Measurements on unstrained BaHfN2 (P4/nmm) find a smallest direct gap of 2.18 eV (298 K, diffuse reflectance).
Q: What does DFT (LDA) give for barium hafnium nitride (BaHfN2) [R3m] (under biaxial strain of -2.4% in the (0001) plane)?
A: The calculated smallest direct gap is 2.049 eV.

Q: What does GW (G0W0 from PBEsol) give for ordered Zr0.5Hf0.5O2 [P-4m2] (in the unit cell of ZrTiO4)?
A: The calculated smallest direct gap is 6.206 eV.